First-principles data

Q: What does r2SCAN give for Ca4 O5 Sr1 in C2/m, monoclinic (remark: doubtful)?
A: The conduction-band effective mass is 0.56 m_e.

Q: What does r2SCAN give for the (101) surface plane of Mo4 Nb1 in I4/m, tetragonal (thickness t = 8.6 Å)?
A: The average nearest-neighbor distance is 2.598 angstrom, the slab thickness between the outermost nuclei is 7.658 angstrom and the shortest interatomic distance is 2.543 angstrom.

Task: estimate the rVV10 result for a two-dimensional crystal of Se4 Te2 Zr3 in C2/m, monoclinic (2 monolayers).
Answer: cleavage energy Ecl 0.41 J/m^2

Task: estimate the PBEsol result for tin dioxide in Pnma, orthorhombic.
Answer: cell volume per atom 13.7 Å³ per atom
Measurements on SnO2 (P42/mnm) find a volume of 11.92 Å³/atom (diffraction).